rVV10 gives Sn2TiS6 (C2/m, no. 12) (using the Sn2TiSe6 cell parameters) a lowest optical phonon frequency at Γ (imaginary shown as negative) of -141.5 cm⁻¹. HSE06+D3 predicts that trigonal Se (P3121) (-2.25% biaxial strain in the (10-10) plane) has a mean atomic volume of 29.2 A^3/atom. Experimentally, unstrained Se (P3121) has a volume of 26.10 Å³/atom (diffraction).